DFT results

## Fe4 In2 Nb1 Ta1 (space group No. 166)
MACE-MPA-0 (machine-learned potential) results
second-order elastic constant C44: 68.71 GPa

## Cd1 Mo1 O6 Te1 (space group No. 113), -1.5% biaxial strain in the (001) plane
GLLB-SC results
calculated electronic band gap: 4.60 eV
experimental value: unstrained Cd1 Mo1 O6 Te1 (tetragonal, P-421m): band gap 3.59 eV

## Ag4 Au1 Cu1 In2 (space group No. 25)
DFT-PBE results
remark: without LO-TO splitting
highest-frequency Γ mode without LO–TO splitting: 158 cm^-1

## Ca1 Cd2 O4 Sr1 (space group No. 123)
DFT-PBE results
ΔH_f: -1.70 eV/atom

## Cd1 Hg1 Se1 Te1 (space group No. 25)
DFT (LDA) results
V/N: 30.7 Å^3/atom

## C1 N3 Nb3 V1 (space group No. 25), +1% uniaxial strain along [010]
DFT (r2SCAN) results
DOS within ~0.2 eV of E_F: 0.541 states/eV per atom

## Cu2CoSnSe4 (space group Fmm2), at 4.5 GPa
DFT (LDA) results
calculated electronic band gap: 0.00 eV

## Al4 As1 P3 (space group No. 38), +1% biaxial strain in the (001) plane
GLLB-SC results
calculated minimum vertical band gap: 2.517 eV

## As1 Co1 P1 Pd1 (space group No. 25)
SevenNet-l3i5 (machine-learned potential) results
remark: doubtful: it relaxed to a cell whose proportions differ from the given one's by over 8%
V/N: 14.8 Å^3/atom

## Ni7 Si4 (space group No. 187)
DFT-PBE results
DOS within ~0.4 eV of E_F: 0.502 states/eV per atom

## luzonite-type Ga₃InN₄
DFT (LDA) results
remark: doubtful: it includes the strain energy of another functional's geometry
ΔH_f: -0.54 eV/atom

## alpha-cristobalite GeO2 (space group P41212)
DFT (LDA) results
V/N: 13.7 Å^3/atom
experimental value: GeO2 (P42/mnm): volume 9.22 Å³/atom (diffraction)

## Ca1 O6 Sr1 Ti2 (space group No. 63), +1% biaxial strain in the (001) plane
PBE0 results
calculated electronic band gap: 4.18 eV

## C2 N2 Nb3 Ti1 (space group No. 156), +0.5% biaxial strain in the (0001) plane
DFT (r2SCAN) results
V/N: 11.1 Å^3/atom

## LaNiO3 (space group R-3c)
AM05 results
calculated electronic band gap: 0.00 eV
experimental value: band gap 0 eV (a metal, no gap)

## calcium dichloride (CaCl₂), two-dimensional crystal, -1.2% biaxial strain in its plane
hybrid DFT (HSE06) results
calculated electronic band gap: 7.35 eV